Computed values

Cd₂MgSeTe₂ (P3m1, trigonal)
functional: PBE
density ρ: 4.883 g/cm^3
mean nearest-neighbour distance: 2.728 Å
a: 4.547 Å
c-axis length: 11.08 Å
mean Mg-site bond distance (CN = 4): 2.745 Å

NiFe (P4/nmm), started as Cmme
functional: PBE
density ρ: 8.423 g/cm^3
mean nearest-neighbour distance: 2.488 Å
a: 2.488 Å
c-axis length: 7.295 Å
shortest interatomic distance involving Ni: 2.488 Å
experimental value: NiFe (tetrataenite, P4/mmm): density 8.28 g/cm³

Ta₄Ru₂N₃ (C2/m, monoclinic)
functional: PBEsol
density ρ: 14.30 g/cm^3
mean nearest-neighbour distance: 2.098 Å
a: 5.149 Å
b: 9.099 Å
c-axis length: 4.800 Å
β (conventional cell): 90.40 °

Zr₈N₅ (P4̄m2, tetragonal)
functional: r2SCAN
density ρ: 6.819 g/cm^3
mean nearest-neighbour distance: 2.240 Å
a: 4.564 Å
c-axis length: 9.350 Å
average Zr-site bond length (first coordination sphere): 2.280 Å

NaLiGe₂ (Imm2, orthorhombic)
functional: PBEsol
density ρ: 2.829 g/cm^3
mean nearest-neighbour distance: 2.566 Å
a: 4.595 Å
b: 7.040 Å
c-axis length: 6.357 Å
average Ge-site bond length (first coordination sphere): 2.262 Å

PdFeZn₂ (P4/mmm, tetragonal)
functional: PBE
density ρ: 8.900 g/cm^3
mean nearest-neighbour distance: 2.633 Å
a: 2.775 Å
c-axis length: 7.097 Å
mean Fe-site bond distance (CN = 14): 2.798 Å

cubic ZrOS
functional: PBEsol
density ρ: 5.049 g/cm^3
mean nearest-neighbour distance: 2.242 Å
a: 5.680 Å
mean Zr-site bond distance (CN = 3): 2.073 Å
experimental value: density 4.87 g/cm³ (cubic), a = 5.7 Å (cubic)

MgCu4S4Se (R3m)
functional: PBEsol
density ρ: 4.364 g/cm^3
mean nearest-neighbour distance: 2.249 Å
a: 3.704 Å
c-axis length: 46.65 Å
mean Cu-site bond distance (CN = 4): 2.269 Å

Zr6CoZn (Pm-3)
functional: PBEsol
density ρ: 7.266 g/cm^3
mean nearest-neighbour distance: 2.714 Å
a: 5.354 Å
mean Co-site bond distance (CN = 12): 2.981 Å

Hf₂TiO₆ (P3̄m1, trigonal)
functional: PBEsol
density ρ: 9.057 g/cm^3
mean nearest-neighbour distance: 2.109 Å
a: 3.530 Å
c-axis length: 8.508 Å
mean Ti-site bond distance (CN = 8): 2.103 Å

NiN₂O₆ (Pa3̄, cubic)
functional: PBEsol
density ρ: 3.053 g/cm^3
mean nearest-neighbour distance: 1.344 Å
a: 7.352 Å
mean Ni-site bond distance (CN = 6): 2.043 Å
experimental value: a = 7.31 Å (diffraction)

Co₃PtSi₄ (R3, rhombohedral)
functional: PBE
density ρ: 8.508 g/cm^3
mean nearest-neighbour distance: 2.364 Å
a: 6.413 Å
c-axis length: 7.959 Å
mean Pt-site bond distance (CN = 13): 2.638 Å